[r2SCAN] AlN in F-43m: relative permittivity ε_r (electronic contribution, averaged over directions) = 4.254, mean long-wavelength refractive index = 2.063, signed birefringence (n_ε − n_ω) = 0.000 [experiment: electronic permittivity 4.2 (zinc blende); AlN (P63mc): refractive index 2.154 (at 589 nm)]
[PBE] alpha-quartz-type beryllium difluoride: relative permittivity ε_r (electronic contribution, averaged over directions) = 1.822, mean long-wavelength refractive index = 1.350, signed birefringence (n_ε − n_ω) = 0.003 [experiment: BeF2 (amorphous): refractive index 1.275 (visible light, printed wavelength doubtful)]
[r2SCAN] magnesium monoxide: relative permittivity ε_r (electronic contribution, averaged over directions) = 2.997 [experiment: electronic permittivity 3 (square of refractive index)]
[PBE] rock-salt strontium monoselenide in Fm-3m, #225: relative permittivity ε_r (electronic contribution, averaged over directions) = 5.169, mean long-wavelength refractive index = 2.274, signed birefringence (n_ε − n_ω) = 0.000 [experiment: electronic permittivity 4.9 (rock-salt), refractive index 2.22 (at 589 nm)]
[BLYP] β-Si3N4 in P63/m: relative permittivity ε_r (electronic contribution, averaged over directions) = 4.140 [experiment: electronic permittivity 4]
[PBEsol] ordered Cd0.25Zn0.75Te in P3m1, #156, +2.4% biaxial strain in the (0001) plane (remark: doubtful): relative permittivity ε_r (electronic contribution, averaged over directions) = 9.159, mean long-wavelength refractive index = 3.026
[PBE] gallium monophosphide, on the lattice of GaAs (remark: doubtful): relative permittivity ε_r (electronic contribution, averaged over directions) = 14.16, mean long-wavelength refractive index = 3.763 [experiment: unstrained GaP (F-43m): refractive index 3.36 (at 640 nm); unstrained GaP (zincblende, F-43m): electronic permittivity 9.11 (300 K, derived from refractive index data)]
[PBEsol] RbAuSe in Cmcm, +4.5% biaxial strain in the (001) plane: relative permittivity ε_r (electronic contribution, averaged over directions) = 4.638, mean long-wavelength refractive index = 2.154
[PBEsol+U] O3-lithium cobalt dioxide, +1% biaxial strain in the (0001) plane: relative permittivity ε_r (electronic contribution, averaged over directions) = 6.005, mean long-wavelength refractive index = 2.450
[PBE+D4] alpha-caesium chloride: relative permittivity ε_r (electronic contribution, averaged over directions) = 2.929 [experiment: electronic permittivity 2.6 (square of refractive index)]
[PBE] zinc telluride, +2% biaxial strain in the (111) plane (remark: doubtful): relative permittivity ε_r (electronic contribution, averaged over directions) = 9.353 [experiment: unstrained ZnTe (cubic, F-43m): electronic permittivity 7.3 (300 K)]
[PBEsol] IMg2P in P3m1, #156 (remark: doubtful): relative permittivity ε_r (electronic contribution, averaged over directions) = 5.741, mean long-wavelength refractive index = 2.396